Simulation summary

- MgAuZn<sub>2</sub> in #123: HISS (remark: without LO-TO splitting) maximum zone-center phonon frequency (no LO-TO splitting) 268 cm⁻¹
- Al<sub>2</sub>O<sub>3</sub> in #36, +2% biaxial strain in the (001) plane: rigid-ion Morse (force field) average volume per atom 12.3 Å³/atom; vs measured: unstrained Al2O3 (R-3c): volume 8.47 Å³/atom (diffraction)
- In<sub>2</sub>AlNAs<sub>2</sub> in #156: r2SCAN meta-GGA lowest ω<sub>opt</sub>(Γ) (< 0 if imaginary) 51.56 cm⁻¹
- Li3NbSe2Te2 in Cmm2: DFT (PBEsol) polycrystalline transverse sound velocity 1.123 km s⁻¹, elastic Debye temperature θ<sub>D</sub> 117.6 K